Simulation summary

At the HSE06+D3 level, SnHf4S9Se (P3m1, #156) (pressurized to 4 GPa) shows a cell parameter a of 3.577 Å, a c of 28.04 Å, a density ρ of 6.415 g/cm3, a ⟨dNN⟩ of 2.523 Å, a shortest Se–neighbor distance in the first coordination shell of 2.626 Å and a maximum first-shell Se–neighbour separation r_max of 2.626 Å.
At the DFT (r2SCAN) level, LiRuO3 (R3c) shows a cell parameter a of 4.983 Å, a c of 13.22 Å, a density ρ of 5.465 g/cm3 and a ⟨dNN⟩ of 1.916 Å.
At the DFT (r2SCAN) level, Sc3S2 (R-3m) (-4.5% biaxial strain in the (10-10) plane) shows a cell parameter a of 3.654 Å, a c of 25.17 Å, a density ρ of 3.558 g/cm3, a ⟨dNN⟩ of 2.534 Å, a shortest Sc–neighbor distance in the first coordination shell of 2.534 Å and a maximum first-shell Sc–neighbour separation r_max of 2.579 Å.
According to DFT (r2SCAN), In3Ga4Sb4As3 (R3m) has a cell parameter a of 4.332 Å, a c of 74.52 Å, a density ρ of 5.493 g/cm3, a ⟨dNN⟩ of 2.601 Å, a shortest In–neighbor distance in the first coordination shell of 2.632 Å and a maximum first-shell In–neighbour separation r_max of 2.825 Å.
At the DFT (r2SCAN) level, TaPt2Pd (Pmmn) (+0.8% biaxial strain in the (001) plane) shows a cell parameter a of 4.613 Å, a b of 5.605 Å, a c of 4.836 Å, a density ρ of 18.00 g/cm3, a ⟨dNN⟩ of 2.759 Å and a shortest Ta–neighbor distance in the first coordination shell of 2.756 Å.
At the HSE06+D3 level, C3ClN (P21/m, #11) (pressurized to 1.5 GPa) shows a cell parameter a of 4.827 Å, a b of 5.845 Å, a c of 5.906 Å, a density ρ of 1.721 g/cm3, a ⟨dNN⟩ of 1.265 Å and a shortest C–neighbor distance in the first coordination shell of 1.159 Å.
According to DFT (r2SCAN), InKP2S7 (C2, #5) (pressurized to 1 GPa) has a cell parameter a of 8.729 Å, a b of 9.978 Å, a c of 6.230 Å, a density ρ of 2.721 g/cm3, a ⟨dNN⟩ of 2.201 Å and a shortest K–neighbor distance in the first coordination shell of 3.351 Å. As measured, InKP2S7 (C2) has a = 8.751, b = 9.969 Å (X-ray diffraction, on the paper's own axes). As measured, InKP2S7 (phase not stated) at ambient pressure has a density of 2.686 g/cm³ (single crystal, calculated from X-ray cell).
At the hybrid DFT (HSE06) level, BeCN2 (I-42d, #122) (+0.75% equibiaxial strain in (001)) shows a cell parameter a of 7.816 Å, a c of 5.010 Å, a density ρ of 2.128 g/cm3, a ⟨dNN⟩ of 1.345 Å, a shortest C–neighbor distance in the first coordination shell of 1.218 Å and a maximum first-shell C–neighbour separation r_max of 1.218 Å.
According to DFT (r2SCAN), FeZr2Si3 (P63/mmc, #194) has a cell parameter a of 5.096 Å, a c of 7.738 Å, a density ρ of 6.154 g/cm3 and a ⟨dNN⟩ of 2.562 Å.
At the r²SCAN+rVV10 level, ordered GeSe0.75Te0.25 (Pm, #6) (+0.8% uniaxial deformation along [010]) shows a cell parameter a of 4.548 Å, a b of 3.920 Å, a c of 11.15 Å, a density ρ of 5.471 g/cm3, a ⟨dNN⟩ of 2.572 Å and a shortest Se–neighbor distance in the first coordination shell of 2.534 Å.
At the DFT (r2SCAN) level, Cd5Mg2Te7 (R3m) (-1.6% uniaxial strain along [0001]) shows a cell parameter a of 4.642 Å, a c of 77.80 Å, a density ρ of 5.159 g/cm3, a ⟨dNN⟩ of 2.810 Å, a shortest Cd–neighbor distance in the first coordination shell of 2.824 Å and a maximum first-shell Cd–neighbour separation r_max of 2.835 Å.
According to r²SCAN+D3(BJ), PtZrSe3Te (Cm, #8) (pressurized to 1 GPa) has a cell parameter a of 13.99 Å, a b of 3.733 Å, a c of 6.254 Å, a density ρ of 7.348 g/cm3, a ⟨dNN⟩ of 2.577 Å and a shortest Se–neighbor distance in the first coordination shell of 2.528 Å.